Calculated properties

Ge2Si (I4_1/amd) was studied in GFN1-xTB (tight binding), where its volume equals 23.6 Å³/atom. Experiment gives Rh (Fm-3m) a volume of 13.75 Å³/atom (diffraction). Within DFT (LDA), Rh (Fm-3m) is found to have a volume of 13.2 Å³/atom. Within PET-OMAD-S (machine-learned potential), Ti2CuGa (P4/mmm) is found to have a volume of 14.4 Å³/atom. Ta2NbN3 (R32) (+1.2% biaxial strain in the (0001) plane) was studied in MACE-MPA-0 (machine-learned potential), where its volume equals 11.1 Å³/atom. K3NaF4 (Pm-3m) was studied in DFT-PBEsol, where its volume equals 17.5 Å³/atom. Measurements on LaNbO4 (C2/c) at ambient pressure find a volume of 13.85 Å³/atom (diffraction). Within DFT-PBE, fergusonite LaNbO4 (C2/c) (at 8 GPa) is found to have a volume of 13.3 Å³/atom. BeMoO4 (F-43m) was studied in PET-OMat-S (machine-learned potential), where its volume equals 20.0 Å³/atom. When unstrained MgO (Fm-3m) is measured, the volume is 9.34 Å³/atom (296 K, diffraction). MgO (Fm-3m) (-3.6% biaxial strain in the (111) plane) was studied in DFT-PBE, where its volume equals 9.2 Å³/atom. Within DFT (LDA), scheelite-type CaSeO4 is found to have a volume of 11.8 Å³/atom. InAlN2 (R3m) (-1.5% biaxial strain in the (0001) plane) was studied in DFT-PBEsol, where its volume equals 12.6 Å³/atom. Experimentally, unstrained Li2CN2 (I4/mmm) has a volume of 11.78 Å³/atom (diffraction). Within DFT-PBEsol, Li2CN2 (I4/mmm) (+1% uniaxial strain along [001]) is found to have a volume of 11.6 Å³/atom. In the lab, unstrained LiAlO2 (P41212) shows a volume of 10.52 Å³/atom (diffraction). α-LiAlO2 (+1.6% biaxial strain in the (11-20) plane) was studied in DFT-PBE, where its volume equals 8.5 Å³/atom. When ZrB2 (P6/mmm) is measured, the volume is 10.18 Å³/atom (diffraction). AlB2-type ZrB2 was studied in DFT-PBE, where its volume equals 10.3 Å³/atom. When unstrained CaS (Fm-3m) is measured, the volume is 23.03 Å³/atom (diffraction). Within DFT (LDA), rocksalt CaS (+1.5% biaxial strain in the (001) plane) is found to have a volume of 22.1 Å³/atom. In the lab, LuAuSn (F-43m) shows a volume of 23.58 Å³/atom (diffraction). Within SevenNet-0 (machine-learned potential), LuAuSn (P63mc) is found to have a volume of 23.4 Å³/atom. In the lab, ScCuO2 (R-3m) at ambient pressure shows a volume of 12.75 Å³/atom (diffraction). delafossite ScCuO2 (R-3m) (at 5 GPa) was studied in DFT-PBEsol, where its volume equals 12.2 Å³/atom. In the lab, unstrained SrS (Fm-3m) shows a volume of 27.26 Å³/atom (diffraction). Within DFT-PBEsol, B1 SrS (-1% uniaxial strain along [001]) is found to have a volume of 26.4 Å³/atom. MgZnF4 (I4_1md) was studied in DFT-PBE, where its volume equals 11.8 Å³/atom. Within DFT-PBEsol, AuCu2In (P-3m1) is found to have a volume of 15.8 Å³/atom. Experiment gives Na (Im-3m) at ambient pressure a volume of 39.49 Å³/atom (293 K, diffraction). Within EAM (force field), bcc Na (at 4 GPa) is found to have a volume of 30.1 Å³/atom. As measured, Zr3Al (Pm-3m) at ambient pressure has a volume of 21.18 Å³/atom (diffraction). L12 Zr3Al (at 6 GPa) was studied in DFT (r2SCAN), where its volume equals 19.9 Å³/atom. TaTiC2 (P4/nmm) (2 + 2 superlattice) was studied in DFT-PBEsol, where its volume equals 10.5 Å³/atom. Within DFT (r2SCAN), WMoCSi (P3m1) is found to have a volume of 12.5 Å³/atom. GaAlNAs (P3m1) was studied in MACE-MPA-0 (machine-learned potential), where its volume equals 16.7 Å³/atom. InPd2Sb (P-6m2) was studied in DFT-PBE, where its volume equals 20.8 Å³/atom. In the lab, Nb3Sb (Pm-3n) shows a volume of 18.19 Å³/atom (diffraction). Cr3Si-type Nb3Sb was studied in DFT (r2SCAN), where its volume equals 18.4 Å³/atom. SiGe (P-6m2) (+2.4% biaxial strain in the (0001) plane) was studied in DFT (r2SCAN), where its volume equals 22.2 Å³/atom. Measurements on unstrained LaAuGe (P63mc) find a volume of 23.45 Å³/atom (diffraction). LaAuGe (P63mc) (+1.5% biaxial strain in the (0001) plane) was studied in DFT (LDA), where its volume equals 22.7 Å³/atom. In the lab, NaO4Cl (F-43m) shows a volume of 15.88 Å³/atom (diffraction). Within DFT-PBEsol, cubic NaO4Cl (F-43m) is found to have a volume of 16.2 Å³/atom. Ba4SeO3 (Pm-3m) was studied in DFT-PBEsol, where its volume equals 25.4 Å³/atom. When Nb (Im-3m) is measured, the volume is 18.07 Å³/atom (diffraction). Within GFN1-xTB (tight binding), Nb is found to have a volume of 19.1 Å³/atom. Within SevenNet-l3i5 (machine-learned potential), WNbAlC (P-6m2) is found to have a volume of 14.2 Å³/atom.